First-principles data

1. C$_{6}$H$_{12}$N$_{2}$O$_{4}$ (#2), at 4 GPa: r2SCAN+D3(BJ) (remark: doubtful: the cell isn't fully relaxed) atomic volume 7.0 Å^3/atom [observed: C6H12N2O4 (P-1) at ambient pressure: volume = 8.17 Å³/atom (120 K, diffraction)]
2. BaSr3Pd (I4mm): PET-MAD-S 1.6 (machine-learned potential) atomic volume 47.1 Å^3/atom
3. Lu$_{2}$ZnNi$_{2}$ (#71), -3% uniaxial strain along [100]: PET-OMat-S (machine-learned potential) atomic volume 17.4 Å^3/atom
4. PuGe$_{3}$ (#221): LDA (remark: not the ground state) atomic volume 17.7 Å^3/atom
5. InGa3N2As2 (Cmm2): r2SCAN atomic volume 17.6 Å^3/atom
6. Pb$_{3}$SeTe$_{2}$ (#65): PBEsol atomic volume 28.5 Å^3/atom
7. Zn2Cd3S3Te2 (R3m): PBEsol atomic volume 25.9 Å^3/atom
8. HfMo3N2 (P4mm): HSE06 atomic volume 12.3 Å^3/atom
9. TiV2Ta3Ge3 (Amm2): PBEsol atomic volume 15.3 Å^3/atom
10. Na$_{2}$Pt$_{3}$O$_{4}$ (#71): LDA atomic volume 12.1 Å^3/atom
11. Sn$_{4}$Zn$_{4}$S$_{7}$Se (#156): rev-vdW-DF2 atomic volume 26.0 Å^3/atom
12. SrInAs (P-6m2): r2SCAN atomic volume 28.9 Å^3/atom
13. C$_{6}$N$_{4}$ (#215): rVV10 atomic volume 6.6 Å^3/atom
14. Cu$_{2}$HgGeS$_{3}$Se (#8): r2SCAN atomic volume 20.8 Å^3/atom
15. Ti3Al3CN5 (P3m1): PET-OMat-S (machine-learned potential) atomic volume 9.2 Å^3/atom
16. BaVO$_{3}$ (#11): BEEF-vdW atomic volume 17.7 Å^3/atom